First-principles data

Q: What does optB86b-vdW give for Co₃Si₂ in P3̄m1, No. 164?
A: The average DOS within approximately ±0.4 eV of the Fermi level is 0.482 states/eV per atom.

Q: What does MS-B86bl give for a neutral vacant magnesium site (VMg) (next to 10 Mg and 2 Ni) in Mg₅Ni in P6̄2m, No. 189 (36-atom cell, Ni-rich) (remark: doubtful: it includes the strain energy of another functional's geometry)?
A: The E_form is 0.57 eV.

Q: What does r2SCAN meta-GGA give for the (112̄0) surface of RbWCl₆ in R3̄m, No. 166 (4.7 Å film)?
A: The γ_surf is 0.06 J/m^2.

Q: What does rev-vdW-DF2 give for a neutral Sn vacancy (site 1 of 3) in In2Sn3S7 in P21/m (48-atom cell, from the pure elements) (remark: doubtful: it includes the strain energy of another functional's geometry)?
A: The E_form is 1.90 eV.

Task: estimate the HSE06+D3(BJ) result for an ultrathin sheet of TiSn₄S₈Se₂ in C2/m, No. 12 (1 layer).
Answer: calculated band gap E_g 1.10 eV

Task: estimate the DFT (PBEsol) result for the (100) surface of CoCrAs₂ in Pmn2₁, No. 31 (6.9 Å film).
Answer: average DOS within approximately ±0.4 eV of the Fermi level 0.866 states/eV per atom, spin polarisation of the electronic states near the Fermi level 19.82 % and largest on-site spin moment 2.693 μ_B

Task: estimate the DFT (PBEsol) result for TlHfS2F in P21/m (remark: doubtful).
Answer: hole conductivity effective mass (directional harmonic mean) 0.651 m₀

Task: estimate the r2SCAN meta-GGA result for Ti6O in P-31c.
Answer: lattice constant a 5.103 Å and c-axis lattice parameter 9.449 Å
Experiment gives Ti6O (P-31c) a = 5.14, c = 9.48 Å (diffraction).

Q: What does PET-OMat-S (machine-learned potential) give for the (101̄0) surface of LiTbSe₂ in R3̄m, No. 166 (4.7 Å film)?
A: The γ_surf is 0.55 J/m^2.

Q: What does HSE06 hybrid DFT give for the (101̄0) surface of AuAg₂In in P3̄m1, No. 164 (13.1 Å film)?
A: The work function φ is 4.20 eV.

Task: estimate the HSE06 hybrid DFT result for the (001) surface of TaNi₆Cu₅ in P2/m, No. 10 (12.2 Å film) (remark: doubtful: it includes the strain energy of another functional's geometry).
Answer: γ_surf 1.57 J/m^2

Q: What does AM05 give for the (100) surface of Cd₃SnSe₄ in I4̄2m, No. 121 (15.6 Å film)?
A: The electron affinity (EA) is 4.87 eV.